First-principles data

hexagonal gallium(III) nitride, (10-10) slab, 11.0 Å film; GGA-PBE; ionization potential (IP): 5.70 eV; vs expt.: GaN (P63mc): ionisation energy = 7.5 eV (p-type; sum of electron affinity and band gap)
AlInS3 [R-3], (10-10) slab, 7.3 Å film; GGA-PBE; ionization potential (IP): 6.38 eV
alpha-quartz SiO2 [P3221], (0001) surface, 7.3 Å film; LDA; ionization potential (IP): 8.77 eV; vs expt.: SiO2 (amorphous): ionisation energy = 9.4 eV
indium(II) selenide [R3m], ultrathin sheet, 2 layers; PBE+D3(BJ); ionization potential (IP): 5.63 eV
MnTe2Zn [R3m], (11-20) slab, 4.3 Å film; GGA-PBE (remark: not the ground state); ionization potential (IP): 4.69 eV
CdMgTe2 [R3m], (11-20) slab, 6.9 Å film; GGA-PBEsol; ionization potential (IP): 5.48 eV
Al2NP [P3m1], (11-20) slab, 6.9 Å film; PBE+D3(BJ); ionization potential (IP): 5.17 eV
3R-copper indium oxide, (11-20) slab, 9.9 Å film; GGA-PBEsol; ionization potential (IP): 4.61 eV
AsScSeTe2, ultrathin sheet; GGA-PBE (remark: doubtful); ionization potential (IP): 5.65 eV
BeTiCTe [R3m], (11-20) surface, 5.0 Å film; GGA-PBEsol (remark: doubtful: the cells may differ in a second way, such as a distortion that only some of them made, so their differences needn't come from the stated change); ionization potential (IP): 4.31 eV
germanium(IV) selenide [I-42d], (110) slab, 8.6 Å film; GGA-PBE; ionization potential (IP): 6.11 eV
CuI [P4/nmm], sheet, 3 layers; PBEsol+D3(BJ); ionization potential (IP): 4.64 eV; vs expt.: CuI (F-43m): ionisation energy = 6 eV (photoemission threshold)
CSeY2, slab cut parallel to the (11-20) plane, about 7 Å thick (on the ordered crystal's own axes); GGA-PBEsol; ionization potential (IP): 3.36 eV
InN3ScY [Imm2], (010) slab, 4.7 Å film; r²SCAN; ionization potential (IP): 3.90 eV
rock-salt PbTe [Fm-3m], (110) surface, 18.6 Å film; PW91; ionization potential (IP): 4.83 eV; vs expt.: PbTe (Fm-3m): ionisation energy = 4.9 eV (photoemission threshold)
GaInS3 [R32], (10-10) slab, 5.6 Å film; PBE+D4; ionization potential (IP): 6.35 eV
Sb2TiZn [R3m], ultrathin sheet, 3 layers; optB88-vdW (remark: doubtful); ionization potential (IP): 4.55 eV
clinoenstatite-type magnesium metagermanate, (001) slab, 5.1 Å film; GGA-PBE; ionization potential (IP): 6.32 eV
GeO4Si [Cmmm], (100) slab, 9.2 Å film; GGA-PBE; ionization potential (IP): 7.76 eV
Cs2SnBr2I4 [I4/mmm], (101) surface, 6.8 Å film; GGA-PBE; ionization potential (IP): 5.72 eV
GaIn5Se3Te3 [Cm], ultrathin sheet, 2 layers; PBE0@PBE (remark: doubtful); ionization potential (IP): 5.92 eV
GaInN2 [Pmc2_1], (010) slab, 17.5 Å film; GGA-PBEsol; ionization potential (IP): 5.17 eV
GaAlP2 [P3m1], (11-20) surface, 5.8 Å film; GGA-PBE; ionization potential (IP): 5.72 eV
zinc-blende ZnSe [F-43m], (110) surface, 10.1 Å film; AM05; ionization potential (IP): 5.77 eV; vs expt.: ionisation energy = 6.82 eV ((110) face)
SSeZn2 [R3m], (11-20) slab, 7.9 Å film; GGA-PBE; ionization potential (IP): 5.90 eV
titanium orthosilicate [Cmmm], (010) slab, 12.7 Å film; GGA-PBE; ionization potential (IP): 7.64 eV
AlN3Sc2 [Cmc2_1], (100) slab, 5.3 Å film; GGA-PBE; ionization potential (IP): 2.47 eV
AsGaInSb [R3m], (11-20) slab, 4.4 Å film; PBEsol+D3(BJ); ionization potential (IP): 5.05 eV
AsClNaTi [R3m], (11-20) slab, 7.0 Å film; GGA-PBE; ionization potential (IP): 3.17 eV
Al4As3Sb [Cm], (010) slab, 8.2 Å film; HSE06@PBE; ionization potential (IP): 5.58 eV
zinc-blende InP [F-43m], (110) surface, 12.5 Å film; GGA-PBEsol; ionization potential (IP): 5.19 eV; vs expt.: ionisation energy = 5.69 eV ((110) face, photothreshold)
O4SiSn [Cmmm], (010) slab, 9.8 Å film; PBE0@PBE; ionization potential (IP): 8.73 eV